Q: What does r²SCAN+rVV10 give for orthorhombic cesium copper titanium selenide CsCuTiSe3 [Cmcm]?
A: The volume is 24.8 Å³ per atom.

Task: estimate the HSE06 hybrid DFT result for ZnSnN2 [Pmc21].
Answer: volume 13.4 Å³ per atom

Task: estimate the GGA-PBE result for tetragonal pentamolybdenum trisilicide.
Answer: magnetic moment 0.00 μB per atom

Task: estimate the r²SCANh result for LiNbO3-type zinc metastannate [R3c].
Answer: calculated least direct gap 3.01 eV, density 6.92 g/cm³ and energy above competing phases 32 meV/atom
When it is measured, the band gap is 3.4 eV.

Q: What does r²SCAN+U+rVV10 fit to orders, mean field give for orthorhombic vanadium(III) fluoride (VF3) [Imma]?
A: The mean-field Néel temperature by the fit to orders is 123 K.

Task: estimate the GGA-PBE result for tetragonal Mn3O4Br [P4/nmm].
Answer: density 3.72 g/cm³, energy above competing phases 46 meV/atom and cohesive energy 4.66 eV/atom

Q: What does r2SCAN meta-GGA give for orthorhombic potassium nickel selenide K2Ni3Se4 [Fmmm]?
A: The volume is 23.4 Å³ per atom.

Task: estimate the r2SCAN meta-GGA result for Ti4Ni9Pd3 [P-3m1].
Answer: volume 12.3 Å³ per atom

Q: What does r²SCAN+D4 give for tetragonal TiIF3 [P4/nmm]?
A: The magnetic moment is 0.00 μB per atom.

Q: What does rev-vdW-DF2 give for orthorhombic cesium selenide (Cs2Se) [Cmce]?
A: The density is 4.00 g/cm³ and the energy above competing phases is 91 meV/atom.
Experiment gives Cs2Se (phase not stated) a density of 4.39 g/cm³ (pycnometric).

Q: What does r2SCAN meta-GGA give for PtIrF8 [P-1]?
A: The density is 7.10 g/cm³, the energy above competing phases is 60 meV/atom and the cohesive energy is 3.43 eV/atom.

Task: estimate the r²SCAN0 result for cubic yttrium aluminum fluoride YAlF6 [Fm-3m].
Answer: calculated least direct gap 10.82 eV and density 3.09 g/cm³

Q: What does GGA-PBE give for YSc7Rh2 [Pc]?
A: The calculated band gap is 0.00 eV.

Q: What does HSE06 hybrid DFT give for orthorhombic cesium copper selenide CsCu5Se3 [Pmma]?
A: The calculated band gap is 1.03 eV.
Experimentally, it has a band gap of 1.4 eV (optical absorption).

Q: What does GGA-PBE give for trigonal hafnium tantalum vanadium oxide HfTaVO6 [P312]?
A: The density is 8.03 g/cm³, the energy above competing phases is 55 meV/atom and the cohesive energy is 7.13 eV/atom.

Q: What does r2SCAN meta-GGA give for tetragonal intermetallic Ca2In3 [P4/mbm]?
A: The magnetic moment is 0.00 μB per atom.

Task: estimate the PBE force theorem, mean field result for Y2Co15Zn2 [R-3m] (transition: Curie).
Answer: mean-field Curie temperature by the force theorem 1255 K

Q: What does r²SCAN, on the structure from HSE06 give for trigonal zinc beryllium sulfide ZnBe4S5 [P3m1]?
A: The electronic permittivity in r2SCAN is 5.06.

Task: estimate the r2SCAN meta-GGA result for tetragonal cobalt nickel boride Co2NiB [I-4].
Answer: calculated band gap 0.00 eV

Task: estimate the r2SCAN meta-GGA result for orthorhombic lutetium scandium chloride Lu2Sc7Cl11 [Amm2].
Answer: density 3.21 g/cm³, energy above competing phases 60 meV/atom, cohesive energy 4.37 eV/atom and states at Fermi level 0.23 per eV per atom

Q: What does r²SCAN+rVV10 give for Ba2CuO2Cl2 [I4/mmm]?
A: The formation energy is -2.42 eV per atom.

Task: estimate the PBE0 result for rhombohedral thallium hexafluoroantimonate (TlSbF6) [R-3].
Answer: magnetic moment 0.00 μB per atom

Q: What does r²SCAN+rVV10 give for orthorhombic potassium cobalt oxide K2CoO3 [Cmcm]?
A: The largest atomic moment is 2.75 μB, the magnetisation is 0.00 T and the lead of parallel spins over the best other order is -390 meV per magnetic atom.

Task: estimate the Slack's formula on r²SCAN+U's elastic constants result for O3-nickel dioxide.
Answer: lattice thermal conductivity at 300 K by Slack's formula 2.7 W/(m K)

Q: What does r2SCAN meta-GGA give for tetragonal intermetallic Lu3Ga4Al5 [P4/mmm]?
A: The shear modulus is 63 GPa and the Young's modulus is 150 GPa.

Task: estimate the PBEsol+DMFT at 1200 K with a fixed double counting, paramagnetic result for cubic iron germanide Fe7Ge [Im-3m] (double counting: fixed, kelvin: 1200).
Answer: paramagnet's gap by DMFT 0.0 eV, paramagnet's largest lasting local moment along one axis by DMFT 2.2 μB and largest instantaneous local moment along one axis by DMFT 2.55 μB

Q: What does r²SCAN+rVV10 give for EuBO3 [R3m]?
A: The largest atomic moment is 6.04 μB.

Q: What does r2SCAN meta-GGA give for tetragonal intermetallic Pd2PtCu [P42/mmc]?
A: The density is 13.71 g/cm³, the energy above competing phases is 32 meV/atom, the cohesive energy is 4.51 eV/atom and the states at Fermi level is 1.08 per eV per atom.

Task: estimate the GGA-PBE result for tetragonal potassium lithium iron oxide KLi2FeO4 [I-42m].
Answer: largest atomic moment 1.98 μB, magnetisation 0.34 T and lead of parallel spins over the best other order 1.1 meV per magnetic atom

Q: What does GGA-PBE give for tetragonal intermetallic CrPt3Zn2 [P4/mmm]?
A: The density is 14.65 g/cm³, the energy above competing phases is 16 meV/atom, the cohesive energy is 4.29 eV/atom and the states at Fermi level is 0.43 per eV per atom.

Task: estimate the r²SCAN+rVV10 result for triclinic hafnium tantalum niobium oxide HfTaNbO7 [P1] (no spin).
Answer: calculated band gap 2.85 eV

Q: What does DD-r²SCANH with spin-orbit coupling give for orthorhombic radium barium chloride RaBa2Cl6 [Immm]?
A: The excess of the least direct gap over the band gap by DD-r2SCANH is 0.04 eV.